Computed values

At the r2SCAN meta-GGA level, HfW2O6 (P42/mnm) shows a ρ of 10.19 g/cm³, a ΔE vs. competing phases of 171 meV per atom and an atomisation energy per atom of 6.87 eV per atom.

At the r²SCAN with spin-orbit coupling in second variation level, Mo2Mn4GaAl (R-3m) shows a MCA constant K at the r²SCAN level of -0.02 MJ/m³, an E_MAE/magnetic atom (r2SCAN) of -0.002 meV and an orbital contribution μL to the moment of the most magnetic atom in r²SCAN of 0.007 μ_B.

According to an optimally tuned hybrid with spin-orbit coupling, As3Cl2KO4 (P1, no. 1) has a theoretical VBM–CBM gap of 6.76 eV.

According to DFT (PBE), Rb3TlO3 (C2/m) has a ρ of 5.02 g/cm³, a ΔE vs. competing phases of 11 meV per atom and an atomisation energy per atom of 3.01 eV per atom.

According to r2SCAN meta-GGA, Zr3Ni3Zn3H2 (P-62m) has a K0 of 147 GPa.

At the r2SCAN meta-GGA level, the cesium cobalt hydride CsCoH3 (P6_3/mmc, no. 194) shows a heat of formation of -0.22 eV per atom.

At the DFT (PBE) level, chromium phosphorus tetrasulfide (CrPS4) (C2/m, no. 12) shows a magnetization M of 0.50 μ_B/atom.

At the DFT (PBE) level, the Sc-Hf-Ni compound ScHfNi (Fmmm, no. 69) shows a heat of formation of -0.29 eV per atom.

According to r2SCAN meta-GGA, LaYP2 (R-3m) has a heat of formation of -1.83 eV per atom.

Experiment gives Ba3Bi2O9Te (P-3c1) a volume of 16.41 Å³/atom (diffraction). At the r2SCAN meta-GGA level, Ba3Bi2O9Te (C2, no. 5) shows an atomic volume of 16.6 Å³ per atom.

According to r²SCAN+D4, harmonic, bismuth oxysulphide (Bi2O2S) (Pnnm, no. 58) (element: O) has a r2SCAN-calculated lowest optical vibrational frequency at Γ (minus sign for imaginary modes) of 15 cm⁻¹, a largest vibrational wavenumber at the Brillouin-zone centre (r2SCAN, LO shift omitted) of 548 cm⁻¹, a DFT (r2SCAN) frequency of the lowest-lying period-doubling lattice mode (imaginary taken as negative) of 12 cm⁻¹, a phonon ω_min (r2SCAN, negative if imaginary, else 0) of 0 cm⁻¹, a maximum phonon frequency (r2SCAN) of 548 cm⁻¹ and an average phonon frequency ⟨ω⟩ calculated with r2SCAN of 218 cm⁻¹.

According to r2SCAN meta-GGA, the lutetium scandium nitride LuScN2 (R-3m, no. 166) has a ρ of 8.35 g/cm³, a ΔE vs. competing phases of 22 meV per atom and an atomisation energy per atom of 6.59 eV per atom.

At the r²SCAN+rVV10 level, C6Cl8Mg3Na2 (P-3m1, no. 164) shows a shear modulus μ of 25 GPa and a Young modulus of 63 GPa.

At the r2SCAN meta-GGA level, the rubidium uranium oxide RbU2O6 (Cmcm, no. 63) shows a shear modulus μ of 40 GPa and a Young modulus of 106 GPa.

At the DD-r²SCANH with spin-orbit coupling level, K2PdBr2F2 (Pmm2) shows a theoretical VBM–CBM gap of 4.02 eV.

At the r2SCAN meta-GGA level, the silver magnesium fluoride AgMgF5 (P-1, no. 2) shows a first-stage gravimetric F2 release capacity of 2.9 %.

According to r²SCAN+rVV10, Ge4SnTe5 (P2_1/m, no. 11) has a magnetization M of 0.00 μ_B/atom.

According to HSE06 hybrid DFT, Au2BrI (R3, no. 146) has a theoretical VBM–CBM gap of 2.16 eV.

At the r2SCAN meta-GGA level, Rb7La2Co3 (R-3m) shows a ρ of 2.41 g/cm³, an atomisation energy per atom of 2.23 eV per atom and a DOS at EF of 0.59 per eV per atom.

At the DFT (PBEsol) level, SrCa2N2 (P-3m1) shows a magnetization M of 0.00 μ_B/atom.

According to DFT (PBE), the lithium magnesium germanide Li2MgGe (Fm-3m, no. 225) has a magnetization M of 0.00 μ_B/atom.

At the HSE06 hybrid DFT level, the silver lead fluoride AgPbF8 (P-1, no. 2) shows a maximum local moment m_max of 0.46 μ_B, a saturation magnetisation μ_0M_s of 0.00 T and a magnetic energy difference ΔE = E_other − EFM (lowest-energy other order) of -2 meV per magnetic atom.

According to DFT (PBE), the zirconium selenide Zr2Se (P6_3/mmc, no. 194) (nonmagnetic calculation) has a ρ of 6.70 g/cm³, an atomisation energy per atom of 5.83 eV per atom and a DOS at EF of 0.91 per eV per atom.

At the r²SCAN+rVV10 level, As2Pb6S11 (P-3, no. 147) shows a heat of formation of -0.32 eV per atom.